Calculated properties

SrPbAsBr (Pmm2), at 1.5 GPa by HSE06@PBE -> theoretical band gap 0.8 eV
LaScBr4Cl2 (Pm), +0.75% uniaxial strain along [001] by DFT (r2SCAN) -> theoretical band gap 2.8 eV
Al<sub>2</sub>GaP<sub>3</sub> (No. 119) by DFT (PBEsol) -> theoretical band gap 1.5 eV
TaLi<sub>3</sub>Se<sub>2</sub>Te<sub>2</sub> (No. 35) by DFT (PBE) -> theoretical band gap 2.0 eV
HgPt (No. 123) by PBEsol+SOC -> theoretical band gap 0.0 eV
rock-salt AgCl (Fm-3m), +3% shear strain between [001] and [110] by PW91+SOC -> theoretical band gap 0.8 eV; vs lab value: unstrained AgCl (Fm-3m): band gap 3.2 eV (indirect)
TiBr2 (Fm-3m) by revPBE -> theoretical band gap 1.0 eV
cubic perovskite TiBaO<sub>3</sub>, +2% uniaxial strain along [001], other dimensions held by GW (G₀W₀@PBE) -> theoretical band gap 2.9 eV; vs lab value: unstrained TiBaO3 (Pm-3m): band gap 3.41 eV (thermal gap from high-temperature equilibrium conductivity (above 600 C), conductivity minimum vs PO2)
SrBaF<sub>2</sub>Cl<sub>2</sub> (No. 166) by vdW-DF-C09 -> theoretical band gap 3.8 eV
ZnMgSSe (No. 156) by hybrid DFT (HSE06) -> theoretical band gap 3.0 eV
PbBaAsI (No. 25) by B3LYP -> theoretical band gap 1.0 eV
Au<sub>2</sub>In<sub>2</sub>O<sub>3</sub>S<sub>3</sub> (No. 5) by HSE06@PBE -> theoretical band gap 1.0 eV
TiSiO<sub>4</sub> (No. 65) by TPSS -> theoretical band gap 1.3 eV
In<sub>3</sub>SbSe<sub>3</sub>Te<sub>3</sub> (No. 6), on the lattice of Bi3SbSe3Te3 by HSE03 -> theoretical band gap 0.0 eV
CsCl-type YIn, on the lattice of MgY by optB88-vdW -> theoretical band gap 0.0 eV
zinc-blende AlSb by r2SCAN+D3(BJ) -> theoretical band gap 1.5 eV; vs lab value: band gap 1.63 eV (300 K)
NiIrV<sub>2</sub>Si<sub>2</sub> (No. 160), on the lattice of V2CoNiSi2 by SCAN -> theoretical band gap 0.0 eV
β-Ge<sub>3</sub>N<sub>4</sub>, -2.25% uniaxial strain along [1-100] by HSE06@PBE -> theoretical band gap 3.7 eV
GaBe<sub>2</sub>N<sub>2</sub>Cl (No. 187) by GW (G₀W₀@PBE) -> theoretical band gap 2.5 eV
rock-salt BaO by DFT (PBE) -> theoretical band gap 2.1 eV; vs lab value: band gap 4.0 eV (rocksalt)
Hf2ZrTiS8 (P-42m) by GW (G₀W₀@PBEsol) -> theoretical band gap 1.2 eV
Mg<sub>3</sub>SeTe<sub>2</sub> (No. 44) by DFT (PBEsol) -> theoretical band gap 2.0 eV
Sn<sub>2</sub>S<sub>3</sub>Se (No. 26), -1% uniaxial strain along [010] by PBE+D3(BJ) -> theoretical band gap 0.8 eV
GaInSe<sub>2</sub> (No. 187) by GW (G₀W₀@PBE) -> theoretical band gap 1.2 eV
AlBN2 (P-4m2) by DFT (PBE) -> theoretical band gap 3.1 eV
Cu<sub>2</sub>LaSi<sub>2</sub> (No. 139) by r2SCAN+D3(BJ) -> theoretical band gap 0.0 eV; vs lab value: band gap 0 eV (ThCr2Si2 type, a metal, no gap)
trigonal Se (P3221) by HSE06@PBE -> theoretical band gap 1.6 eV; vs lab value: band gap 1.8 eV (grey (trigonal))
vacancy-ordered double perovskite Cs<sub>2</sub>TeCl<sub>6</sub>, -1.6% uniaxial strain along [110] by hybrid DFT (HSE06) -> theoretical band gap 3.6 eV; vs lab value: unstrained Cs2TeCl6 (Fm-3m): optical gap 2.51 eV (powder, optical absorption edge)
cubic AlAs, -3% biaxial strain in the (001) plane, other dimensions held by HSE06@PBE -> theoretical band gap 1.9 eV; vs lab value: unstrained AlAs (sphalerite, F-43m): band gap 2.23 eV (298 K)
MgPdTe4 (P21/c), -0.5% biaxial strain in the (010) plane by DFT (PBE) -> theoretical band gap 0.0 eV
TiOCl, ultrathin sheet by hybrid DFT (HSE06) -> theoretical band gap 0.0 eV
BiPSeTe2 (R3m) by GW (G₀W₀@PBE) (remark: doubtful: the step to a band edge, which was taken from another method's bands, may not hold here) -> theoretical band gap 0.0 eV